{"formula": "HfTiFe", "sg": "Imma", "xc": "r2SCAN", "normalized volume derivative of the magnetic moment, (V/M)(dM/dV)": 2.54, "K [GPa]": 121}
{"formula": "HfCoIn", "sg": "Cmcm", "xc": "r2SCAN", "normalized volume derivative of the magnetic moment, (V/M)(dM/dV)": 2.01, "K [GPa]": 99.2}
{"formula": "PdRuO₄", "sg": "Cmmm", "xc": "r2SCAN", "normalized volume derivative of the magnetic moment, (V/M)(dM/dV)": 0.98, "K [GPa]": 236}
{"formula": "Ru₂Zn₆Ga", "sg": "C2/m", "xc": "r2SCAN", "normalized volume derivative of the magnetic moment, (V/M)(dM/dV)": 3.37, "K [GPa]": 136}
{"formula": "TiPdAs", "sg": "P6̄2m", "xc": "r2SCAN", "normalized volume derivative of the magnetic moment, (V/M)(dM/dV)": 1.49, "K [GPa]": 150}
{"formula": "La2FePdN", "sg": "P4/mmm", "xc": "r2SCAN", "normalized volume derivative of the magnetic moment, (V/M)(dM/dV)": 1.07, "K [GPa]": 93.5}
{"formula": "Hf₂NbMn₈Al", "sg": "P3m1", "xc": "r2SCAN", "normalized volume derivative of the magnetic moment, (V/M)(dM/dV)": 1.80, "K [GPa]": 87.1}
{"formula": "Fe₃Ni", "sg": "P4/mmm", "xc": "r2SCAN", "normalized volume derivative of the magnetic moment, (V/M)(dM/dV)": 0.51, "K [GPa]": 182}
{"formula": "CrFeRh", "sg": "I4mm", "xc": "r2SCAN", "normalized volume derivative of the magnetic moment, (V/M)(dM/dV)": 0.86, "K [GPa]": 160}
{"formula": "TaFe₄Ir", "sg": "F4̄3m", "xc": "r2SCAN", "normalized volume derivative of the magnetic moment, (V/M)(dM/dV)": 1.18, "K [GPa]": 201}
{"formula": "V₂AlC (vanadium aluminium carbide)", "sg": "R3̄m", "lab value": "V2AlC (P63/mmc): bulk modulus 201 GPa (powder, synchrotron X-ray diffraction in diamond-anvil cell)", "xc": "r2SCAN", "normalized volume derivative of the magnetic moment, (V/M)(dM/dV)": 2.91, "K [GPa]": 174}
{"formula": "Ti₁₀Si₇", "sg": "P3̄1m", "xc": "r2SCAN", "normalized volume derivative of the magnetic moment, (V/M)(dM/dV)": 3.14, "K [GPa]": 147}